Simulation summary

Compound; Space group; System; expt.; Theory; Cell volume per atom [A^3/atom]
Ga4As3; R-3m; -; -; PET-OMat-S (machine-learned potential); 20.0
Sb3AsS3; R3m; -; -; MACE-MPA-0 (machine-learned potential); 30.8
Ta3WSe8; Cmmm; -; -; DFT (r2SCAN); 22.9
Pb2SSe; P4/mmm; -; -; PET-OMat-S (machine-learned potential); 28.6
Tl6Sb5Bi; P-4m2; -3% [100] uniaxial strain; -; SevenNet-0 (machine-learned potential); 39.4
tantalum(IV) carbide (TaC); P6_3/mmc; -; TaC (Fm-3m): volume = 11.04 Å³/atom (diffraction); MACE-MPA-0 (machine-learned potential); 11.6
TiNb2N3; P-3m1; -; -; DFT-PBE; 10.4
In6N5P; Cm; -; -; DFT-PBEsol; 16.9